optB88-vdW gives delta-WN (#187) (under uniaxial strain of +3% in the [0001] direction) a density of states within about 0.2 eV of the Fermi level of 0.551 states/eV per atom, a mean Fermi velocity of 6.848 10⁵ m/s, an energy relative to the unstrained cell of 13.14 meV/atom and a uniaxial stress, positive in tension of 15.18 GPa. PBEsol gives Ag2FeCuP2O8 (P-4) (on the lattice of Ag2FeCuAs2O8) an elastic constant C44 of 26.04 GPa, a largest spin moment on one atom of 3.564 μB, a Poisson's ratio (Hill average) of 0.284, a longitudinal speed of sound in a polycrystal of 4.140 km/s, a transverse speed of sound in a polycrystal of 2.274 km/s and an elastic Debye temperature of 315.2 K. r²SCAN+rVV10 gives C2H8ClN5O (P-1) a volume of 9.2 Å³ per atom. In experiments on C2H8ClN5O (P-1), the volume is 9.67 Å³/atom (120 K, diffraction). r2SCAN predicts that rhombohedral CaInBr3 (#160) has a formation energy of -1.76 eV per atom. PBEsol gives tetragonal Ti3Cu2Al (#123) a lowest optical phonon at the zone centre (negative if imaginary) of 111.7 cm⁻¹. rev-vdW-DF2 predicts that As4Te3 (R-3m) (on the lattice of As4Se3) has a density of states within about 0.2 eV of the Fermi level of 0.193 states/eV per atom. LDA (VWN) gives cubic LiZrCoSi (#216) (remark: doubtful) a mean electron effective mass of 2.37 electron masses. PBEsol predicts that MnFe2Ni8 (C2/m) (+1.2% uniaxial strain along [100]) has a density of states within about 0.4 eV of the Fermi level of 1.121 states/eV per atom, a spin polarisation near the Fermi level of -33.22 %, a largest spin moment on one atom of 3.122 μB, an energy relative to the unstrained cell of 1.189 meV/atom and a uniaxial stress, positive in tension of 2.834 GPa. PET-MAD-S 1.6 (machine-learned potential) gives orthorhombic PtAgCuAl (#47) (-1.6% equibiaxial strain in (001)) an energy relative to the unstrained cell of 5.786 meV/atom and a mean in-plane stress, positive in tension of -4.100 GPa. rev-vdW-DF2 predicts that trigonal Hf3TiS4Se4 (#164) has a volume of 22.6 Å³ per atom. rev-vdW-DF2 gives IrBr2I2 (Cmmm) a volume of 28.7 Å³ per atom. PET-OMat-S (machine-learned potential) predicts that cubic MnTaMoIr (#215) has a volume of 15.4 Å³ per atom. PBEsol predicts that hexagonal Cu3Sn (#194) (-2.4% equibiaxial strain in (11-20)) has a calculated band gap of 0.00 eV. When unstrained Cu3Sn (phase not stated) is measured, the band gap is 0 eV (a metal, no gap). PBEsol gives orthorhombic AgAsF4 (#31) a formation energy of -1.59 eV per atom. PET-OMat-S (machine-learned potential) predicts that tetragonal InPd6Te (#123) has an elastic constant C44 of 42.73 GPa, a Poisson's ratio (Hill average) of 0.387, a longitudinal speed of sound in a polycrystal of 4.084 km/s, a transverse speed of sound in a polycrystal of 1.754 km/s and an elastic Debye temperature of 230.8 K. mBEEF gives tetragonal Ag2AlH5 (#123) a formation energy of 0.47 eV per atom. PET-OMat-S (machine-learned potential) gives full-Heusler MnCo2Al (+0.75% equibiaxial strain in (001)) a volume of 11.6 Å³ per atom. r²SCAN+rVV10 predicts that triclinic PdSe6Br2 (#2) has a calculated band gap of 0.93 eV. PET-MAD-S 1.6+D3(BJ) (machine-learned potential) gives orthorhombic CO2 (#62) a lowest optical phonon at the zone centre (negative if imaginary) of 50.04 cm⁻¹. PET-OMat-S (machine-learned potential) predicts that rock-salt TlCl (Fm-3m) (+2% biaxial strain in the (110) plane) has a lowest optical phonon at the zone centre (negative if imaginary) of 44.39 cm⁻¹. PBEsol gives hexagonal SnC (#187) a volume of 14.3 Å³ per atom. optB88-vdW gives cubic In7Te (#225) (under uniaxial strain of +1.6% in the [111] direction) (remark: doubtful: the k-mesh, or the interpolation on it, may be too coarse) a density of states within about 0.2 eV of the Fermi level of 0.388 states/eV per atom. r2SCAN predicts that tetragonal SrCa4Ag5 (#123) has a formation energy of -0.27 eV per atom. HSE06 gives Cr4SbP7 (P1) (at 5 GPa) a calculated band gap of 0.00 eV. PET-OMat-S (machine-learned potential) gives SrCaFeGeO6 (P4/nmm) a transverse speed of sound in a polycrystal of 4.271 km/s and an elastic Debye temperature of 623.2 K. MACE-MPA-0 (machine-learned potential) predicts that monoclinic ZrSc5Ru8In2 (#10) has a lowest optical phonon at the zone centre (negative if imaginary) of 88.96 cm⁻¹. r2SCAN gives vacancy-ordered double perovskite Cs2SnBr6 (#225) a static dielectric constant of 5.9. HSE06+D3 predicts that triclinic C6H14N4O4S2 (#2) (under an applied pressure of 1 GPa) has a calculated band gap of 3.61 eV. HSE06+D3(BJ) gives monoclinic C4H10N2S4 (#14) a mean electron effective mass of 1.23 electron masses. PET-OMat-S (machine-learned potential) gives InGaAl5P7 (R3m) (-1% biaxial strain in the (0001) plane) an energy relative to the unstrained cell of 2.369 meV/atom and a mean in-plane stress, positive in tension of -1.776 GPa. HSE06 gives rhombohedral CaBiSeS (#160) (remark: doubtful: it includes the strain energy of another functional's geometry) a formation energy of -0.96 eV per atom. HSE06 gives LiGaCl3Br (P1) a calculated smallest direct gap of 5.800 eV.